{"compound": "fluorite CdF₂", "method": "r2SCAN+rVV10", "calculated Kane energy at the minimum direct band gap [eV]": 0.00}
{"compound": "cubic tin fluoride (SnF₃)", "space_group": "Fm3̄m", "method": "r2SCAN+rVV10 with independent particles and HSE06's gap, at 589 nm", "optical birefringence at λ = 589 nm (provided ħω is below the direct bandgap)": 0.000, "n at 589 nm (for ħω < direct Eg)": 1.59}
{"compound": "monoclinic lithium bismuth sulfide (LiBiS₂)", "space_group": "C2/m", "method": "r2SCAN+rVV10", "ρ [g/cc]": 5.45, "decomposition energy (negative if stable) [meV atom⁻¹]": 8, "E_coh [eV per atom]": 3.44}
{"compound": "orthorhombic CrLaO₃", "method": "r2SCAN+U", "formation energy [eV per atom]": -3.20, "experimental value": "formation enthalpy -1536 kJ/mol (298.15 K, from solid-state cell emf measured at 875-1175 K)"}
{"compound": "Zn3WN4", "space_group": "P-43m", "method": "HSE06 hybrid DFT", "calculated energy gap [eV]": 3.14, "experimental value": "Zn3WN4 (Pmn21): band gap 4.0 eV (powder, diffuse reflectance)"}
{"compound": "orthorhombic yttrium aluminum silicide (YAlSi)", "space_group": "Cmcm", "method": "r2SCAN meta-GGA", "net magnetic moment μ [μB per atom]": 0.00}
{"compound": "hexagonal intermetallic LiIr", "space_group": "P6₃/mmc", "method": "phonons alone in r2SCAN, at 300 K", "electron MFP at room temperature from r²SCAN [nm]": 8.1}
{"compound": "monoclinic NaNO₃", "space_group": "Cc", "method": "r2SCAN, for one domain at 0 K", "magnitude of the longitudinal piezoelectric coefficient d33 along c [pC/N]": 7.2}
{"compound": "rhombohedral WNaSbO₆", "space_group": "R3", "method": "r2SCAN meta-GGA", "net magnetic moment μ [μB per atom]": 0.00}
{"compound": "orthorhombic calcium nickel oxide (Ca₂NiO₄)", "space_group": "Pbam", "method": "r2SCAN+U", "ρ [g/cc]": 4.16, "decomposition energy (negative if stable) [meV atom⁻¹]": 98}
{"compound": "tetragonal BeBaGeO₄", "space_group": "I4̄", "method": "r2SCAN meta-GGA", "ρ [g/cc]": 4.60, "E_coh [eV per atom]": 5.64}
{"compound": "hexagonal yttrium chloride (YCl₃)", "space_group": "P6₃/m", "method": "r2SCAN+rVV10", "ρ [g/cc]": 3.45, "E_coh [eV per atom]": 4.77, "experimental value": "YCl3 (C2/m): density 2.67 g/cm³, cohesive energy 4.64 eV per atom (heats of formation)"}
{"compound": "AgBSe2", "space_group": "I-42d", "method": "r2SCAN+rVV10", "static k value": 10.2}
{"compound": "tetragonal samarium bismuth vanadium oxide (SmBiV₂O₈)", "space_group": "I4̄m2", "method": "r2SCAN, of the electrons alone, at long wavelengths", "optical index n": 2.145, "birefringence magnitude": 0.243}
{"compound": "orthorhombic ordered MgIn₀.₅Ga₀.₅", "space_group": "Pmmm", "method": "r2SCAN meta-GGA", "solar absorptivity of a planar surface [%]": 17, "plasmonic quality factor −ε1/ε2 at 250 nm": 3.73, "reflectance R at λ = 250 nm [%]": 84, "visible light transmission (VLT) at 10 nm film thickness [%]": 13}
{"compound": "RhIrP", "space_group": "F-43m", "method": "r2SCAN, from the optical spectrum", "plasma frequency of the Drude term [eV]": 7.40}
{"compound": "monoclinic rubidium gadolinium chloride (RbGdCl₄)", "space_group": "P2/c", "method": "r2SCAN+rVV10", "volume per atom [Å^3/atom]": 31.6}
{"compound": "monoclinic cesium scandium telluride (CsScTe₃)", "space_group": "P2₁/c", "system": "no spin", "method": "r2SCAN meta-GGA", "formation energy [eV per atom]": -1.10}
{"compound": "tetragonal MgK₂Br₂Cl₂", "space_group": "I4/mmm", "method": "HSE06 hybrid DFT", "calculated lowest direct bandgap [eV]": 5.82}
{"compound": "monoclinic thorium iridium boride (ThIrB)", "space_group": "P2₁/c", "method": "DFT (PBE)", "net magnetic moment μ [μB per atom]": 0.00}
{"compound": "orthorhombic intermetallic Pa₂Ir₃Al₉", "space_group": "Cmcm", "method": "DFT (PBEsol)", "net magnetic moment μ [μB per atom]": 0.13}
{"compound": "Ca3Pb4Ge", "space_group": "I4/mcm", "method": "r2SCAN meta-GGA", "net magnetic moment μ [μB per atom]": 0.00}
{"compound": "tetragonal thallium protactinium oxide (TlPaO₄)", "space_group": "I4₁/a", "method": "r2SCAN meta-GGA", "ρ [g/cc]": 10.24, "decomposition energy (negative if stable) [meV atom⁻¹]": 21, "E_coh [eV per atom]": 5.85}
{"compound": "hexagonal NaGeN", "space_group": "P6₃mc", "method": "HSE06 hybrid DFT", "calculated lowest direct bandgap [eV]": 2.97, "ρ [g/cc]": 4.26, "decomposition energy (negative if stable) [meV atom⁻¹]": 88}
{"compound": "ZrAgAl", "space_group": "F-43m", "method": "PET-OMAD", "isochore slope dP/dT at room temperature computed with a machine-learned force field [MPa/K]": 2.85}
{"compound": "monoclinic NaAsSe₂", "space_group": "Cc", "method": "r2SCAN+rVV10", "ρ [g/cc]": 4.12, "decomposition energy (negative if stable) [meV atom⁻¹]": -34, "E_coh [eV per atom]": 3.04}
{"compound": "trigonal Cs₆O₂Te", "space_group": "P3̄1m", "method": "HSE06 hybrid DFT", "calculated energy gap [eV]": 2.52}
{"compound": "hexagonal sodium zirconium telluride (NaZr₃Te₃)", "space_group": "P6₃/m", "method": "r2SCAN+rVV10", "formation energy [eV per atom]": -0.77}
{"compound": "orthorhombic potassium silver antimonide (K₂AgSb)", "space_group": "Cmcm", "method": "a calculation of effective masses (r2SCAN on HSE06's structure, without spin-orbit coupling)", "⟨mh*⟩ [mₑ]": 1.86, "electron density-of-states effective mass [mₑ]": 0.53, "minimum directional electron effective mass [mₑ]": 0.21, "maximum directional electron effective mass [mₑ]": 0.98, "splitting between the lowest and next conduction bands at the conduction band minimum [eV]": 0.22, "hole DOS mass [mₑ]": 1.73}
{"compound": "orthorhombic intermetallic V₃Sn", "space_group": "Cmcm", "system": "no spin", "method": "r2SCAN meta-GGA", "formation energy [eV per atom]": -0.11, "experimental value": "V3Sn (cubic, Pm-3n): formation enthalpy -66.9 kJ/mol, or -0.173 eV/atom (298 K)"}
{"compound": "K2PtCl6-type ZrTl₂Cl₆", "method": "HSE06 hybrid DFT", "calculated energy gap [eV]": 4.54}
{"compound": "trigonal MoMgTe₂Cl₂", "space_group": "P3m1", "method": "r2SCAN meta-GGA", "remark": "or more", "maximum directional electron effective mass [mₑ]": 50, "hole effective mass in the heaviest direction [mₑ]": 50}